ordered Hf$_{0.5}$Zr$_{0.5}$N in P$\bar{6}$m2 | PET-OMat-S (machine-learned potential) (remark: without LO-TO splitting) | ω$_{max}$(Γ) 524 cm⁻¹
MgS in F$\bar{4}$3m | PBEsol+U (remark: without LO-TO splitting) | ω$_{max}$(Γ) 333 cm⁻¹; vs measured: MgS (Fm-3m): highest zone-centre phonon = 240 cm⁻¹ (infrared spectroscopy)
TaSi in P63/mmc, at 4.5 GPa | LDA (remark: without LO-TO splitting) | ω$_{max}$(Γ) 488 cm⁻¹
Ge$_5$As$_3$ in P4/mmm, P4/mmm order with 58% unlike pairs | PET-OMAD-S (machine-learned potential) (remark: without LO-TO splitting) | ω$_{max}$(Γ) 173 cm⁻¹
Ga$_6$PAs$_5$ in P3m1 | MACE-MPA-0 (machine-learned potential) (remark: without LO-TO splitting) | ω$_{max}$(Γ) 339 cm⁻¹
LaLuO$_3$ in P3m1, +1.6% uniaxial strain along [0001] | GGA-PBE (remark: without LO-TO splitting) | ω$_{max}$(Γ) 506 cm⁻¹
antiperovskite Ca3SnO in Pm-3m, -0.75% biaxial strain in the (001) plane | GGA-PBE (remark: without LO-TO splitting) | ω$_{max}$(Γ) 293 cm⁻¹
MgPbS$_2$ in Pmmn, +2% uniaxial strain along [100], other dimensions held | GGA-PBEsol (remark: without LO-TO splitting) | ω$_{max}$(Γ) 263 cm⁻¹
Si-XII, +1% biaxial strain in the (0001) plane | RPBE (remark: without LO-TO splitting) | ω$_{max}$(Γ) 452 cm⁻¹; vs measured: unstrained Si (Fd-3m): highest zone-centre phonon = 521 cm⁻¹ (at room temperature, by Raman spectroscopy)
YSc4InN6 in C2/m | PET-OMAD-S (machine-learned potential) (remark: without LO-TO splitting) | ω$_{max}$(Γ) 614 cm⁻¹
ordered PbZr$_{0.5}$Ti$_{0.5}$O$_3$ in I4mm | GGA-PBEsol (remark: without LO-TO splitting) | ω$_{max}$(Γ) 801 cm⁻¹
paraelectric LiTaO$_3$, -0.75% uniaxial strain along [1-100] | SevenNet-l3i5 (machine-learned potential) (remark: without LO-TO splitting) | ω$_{max}$(Γ) 888 cm⁻¹
Ba2BiNbO6 in P4/mmm | SevenNet-l3i5 (machine-learned potential) (remark: without LO-TO splitting) | ω$_{max}$(Γ) 635 cm⁻¹
L12 CuNi$_3$ | GGA-PBEsol (remark: without LO-TO splitting) | ω$_{max}$(Γ) 294 cm⁻¹
ordered Si$_{1.5}$Ge$_{0.5}$C in P3m1 | PET-OMat-S (machine-learned potential) (remark: without LO-TO splitting) | ω$_{max}$(Γ) 801 cm⁻¹
Rb$_2$CdHfTe$_4$ in P$\bar{6}$m2 | PET-OMat-S (machine-learned potential) (remark: without LO-TO splitting) | ω$_{max}$(Γ) 193 cm⁻¹
TiSiO4 in Cmmm, +1% biaxial strain in the (010) plane | PET-MAD-S 1.6 (machine-learned potential) (remark: without LO-TO splitting) | ω$_{max}$(Γ) 851 cm⁻¹
SbTaC2 in R3m | r²SCAN+rVV10 (remark: without LO-TO splitting) | ω$_{max}$(Γ) 739 cm⁻¹
ordered In$_{0.5}$Ga$_{0.5}$S$_{0.5}$Se$_{0.5}$ in P$\bar{6}$m2, at 2 GPa | MACE-MPA-0+D3(BJ) (machine-learned potential) (remark: without LO-TO splitting) | ω$_{max}$(Γ) 315 cm⁻¹
InBPSb in R3m | r²SCAN (remark: without LO-TO splitting) | ω$_{max}$(Γ) 681 cm⁻¹
rocksalt LiBr in Fm$\bar{3}$m | GGA-PBEsol (remark: without LO-TO splitting) | ω$_{max}$(Γ) 180 cm⁻¹; vs measured: LiBr (Fm-3m): highest zone-centre phonon = 170 cm⁻¹ (film, far-infrared transmission)
ordered HfTa$_{1.5}$Nb$_{0.5}$C$_3$ in Cm | MACE-MPA-0 (machine-learned potential) (remark: without LO-TO splitting) | ω$_{max}$(Γ) 726 cm⁻¹
Rb$_3$Ta$_2$NbO$_9$ in P$\bar{3}$m1 | SevenNet-l3i5 (machine-learned potential) (remark: without LO-TO splitting) | ω$_{max}$(Γ) 797 cm⁻¹
Ce$_3$Ga in Pm$\bar{3}$m, at 2 GPa | LDA (remark: without LO-TO splitting) | ω$_{max}$(Γ) 154 cm⁻¹